DFT results

Ag2ZnCdInGa (space group Pm), superlattice, 1/1 stacking
functional: HSE06
calculated band gap Eg: 0.00 eV

LaYAl2O6 (space group P4/mmm), superlattice, 2/2 stacking
functional: PBEsol
volume per atom: 10.3 Å³ per atom

Li2MnCl4 (space group Cmmm)
functional: PBEsol+DMFT
largest persistent d-electron local moment in the paramagnet: 4.854 μ_B
instantaneous d-shell moment (maximum over sites): 4.868 μ_B

HfTaCr4 (space group F-43m)
functional: WC
DOS within ~0.4 eV of EF: 0.753 states/eV per atom

Pt2Ag5Au5 (space group Pmmm), superlattice, 1/1 stacking
functional: PET-MAD-S 1.6 (machine-learned potential)
bulk modulus: 118 GPa

MgZnSbN3 (space group Cm), 1 + 1 superlattice
functional: TASK
CBM effective mass: 0.20 m0

NbPtSi (space group Pnma)
functional: r2SCAN
lattice parameter along the a axis: 6.465 Å
b-axis lattice constant: 3.818 Å
lattice constant c: 7.385 Å
mass density: 11.52 g/cc
nearest-neighbor distance averaged over all atoms: 2.486 Å
average nearest-neighbor distance around Pt (CN = 4): 2.442 Å
observed: a = 6.411, b = 3.817, c = 7.356 Å (powder XRD, on the paper's own axes)

TaPtSe4 (space group P-3m1), superlattice, 1/1 stacking
functional: r²SCAN+D3(BJ)
volume per atom: 22.3 Å³ per atom

NbMoW6 (space group Pmmm), superlattice, 1/1 stacking
functional: PBEsol
bulk modulus: 298 GPa

ZrTa2MoS8 (space group Cm)
functional: LDA
DOS within ~0.4 eV of EF: 0.535 states/eV per atom

CaCoSn (space group P4/nmm)
functional: r2SCAN
remark: doubtful: it includes the strain energy of another functional's geometry
heat of formation: -0.29 eV atom⁻¹

AgAlSe2 (silver aluminum selenide) (space group Pmn21)
functional: r2SCAN
heat of formation: -0.63 eV atom⁻¹

TaNbCrMoC2 (space group P3m1), superlattice, 1/1 stacking
functional: r2SCAN
mass density: 9.825 g/cc
nearest-neighbor distance averaged over all atoms: 2.098 Å
lattice parameter along the a axis: 3.059 Å
lattice constant c: 9.296 Å
average nearest-neighbor distance around Mo (CN = 3): 2.110 Å
average nearest-neighbor distance around Cr (CN = 3): 2.013 Å

antifluorite dimagnesium carbide
functional: mBJ
calculated band gap Eg: 1.54 eV

V6AlGa (space group P-4m2), superlattice, 2/2 stacking
functional: PET-OMat-S (machine-learned potential)
volume per atom: 13.8 Å³ per atom

Sr4Ag4AsPBi2 (space group P3m1), superlattice, 2/2 stacking
functional: LDA
remark: doubtful: it includes the strain energy of another functional's geometry
heat of formation: -0.67 eV atom⁻¹

GeS2 (germanium disulfide) (space group P42/nmc)
functional: r²SCAN+D3(BJ)
volume per atom: 22.1 Å³ per atom
observed: GeS2 (I-42d): volume = 22.88 Å³/atom (diffraction)

D019 WIr3
functional: MACE-MPA-0 (machine-learned potential)
volume per atom: 14.7 Å³ per atom
observed: volume = 14.35 Å³/atom (diffraction)

Cd4MgHgSe4Te2 (space group Pmn21), superlattice, 2/2 stacking
functional: r2SCAN
heat of formation: -0.71 eV atom⁻¹

HfTiGe2O8 (space group P2/c), 2 + 2 superlattice
functional: HSE06
calculated band gap Eg: 4.23 eV

CuO (cupric oxide) (space group P42/mmc)
functional: MN15-L
DOS within ~0.4 eV of EF: 0.544 states/eV per atom

BaAg2ZnSi (space group Imm2)
functional: HSE06
DOS within ~0.4 eV of EF: 0.284 states/eV per atom

AlAg (space group P-3m1), superlattice, 2/2 stacking
functional: EAM (force field)
remark: doubtful: it relaxed to a cell whose proportions differ from the given one's by over 8%
Voigt–Reuss–Hill shear modulus: 27.90 GPa
Hill-averaged Young's modulus: 76.12 GPa
Voigt-Reuss-Hill Poisson ratio ν_VRH: 0.364
polycrystalline longitudinal sound velocity: 4.452 km s⁻¹
shear sound speed (polycrystalline): 2.057 km s⁻¹
Debye temperature (elastic): 268.4 K

Cr4BC (space group P4/mbm), 2 + 2 superlattice
functional: SevenNet-0 (machine-learned potential)
heat of formation: -0.33 eV atom⁻¹